Poisson's ratio: calculated and measured

corundum-type V2O3 (R-3c): calculated: DFT (r2SCAN) 0.301; PBE0 0.313; DFT (LDA) 0.311 | measured: 0.294 (α-Al2O3 type (trigonal), single crystal, 298 K, Hill average, ultrasonic pulse)
CaSO4 (Cmcm): calculated: DFT (PBEsol) 0.262 | measured: 0.28 (anhydrite, isotropic polycrystalline average); 0.273 (295 K, Voigt-Reuss-Hill average of measured elastic constants); 0.27 (anhydrite)
orthorhombic CaTiO3: calculated: DFT (r2SCAN) 0.25; hybrid DFT (HSE06) 0.251; DFT (PBEsol) 0.256 | measured: 0.25 (perovskite)
α-Si3N4: calculated: DFT (r2SCAN) 0.25 | measured: 0.24 (α, hexagonal, ceramic); 0.26 (α); 0.257 (α)